Computed values

## zirconium titanate (ZrTiO$_4$) (I-42m, #121), without spin polarization
r²SCAN results
volume: 10.5 Å³/atom

## LaNi4B (P6/mmm)
GGA-PBE results
volume: 13.2 Å³/atom
observed: volume 13.90 Å³/atom (diffraction)

## cubic antiperovskite BrK$_3$O
GGA-PBE results
volume: 29.3 Å³/atom

## F$_3$LiMg (R3c, #161)
HSE results
volume: 10.0 Å³/atom

## (H$_3$O)Cl·H$_2$O (Pm, #6)
r2SCAN+rVV10 results
volume: 10.3 Å³/atom
observed: H5ClO2 (P21/c): volume 9.90 Å³/atom (diffraction)

## Bi$_2$F$_4$O$_3$Th (P6$_3$/mmc, #194)
r²SCAN results
volume: 14.3 Å³/atom

## BC$_5$Na (Pm, #6)
r²SCAN results
volume: 11.0 Å³/atom

## La$_3$Ni$_3$Y$_4$ (P6$_3$mc, #186)
GGA-PBEsol results
volume: 25.2 Å³/atom